Calculated properties

ThCr2Si2-type LaCo2Si2; optB88-vdW; V/N 16.3 Å3/atom; vs measured: volume 16.27 Å³/atom (diffraction)
RuCu2Al in P-3m1, in the unit cell of AgCu2Al; PBEsol; avg. NN distance rNN 2.613 Å; average distance from the Ru site to its 12 nearest neighbors 2.700 Å
half-Heusler YNiSb, at 3 gigapascals; B3LYP; theoretical bandgap energy 0.96 eV
B2 cobalt aluminide; PBE; N(E) within ~0.2 eV of EF 0.441 states/eV per atom; average Fermi velocity 3.130 10⁵ m/s; isotropic shear modulus μ (Hill approximation) 109.4 GPa; Young's modulus (Voigt–Reuss–Hill average) 272.8 GPa; c11 279.8 GPa; c12 129.7 GPa; vs measured: Young's modulus 294 GPa (B2)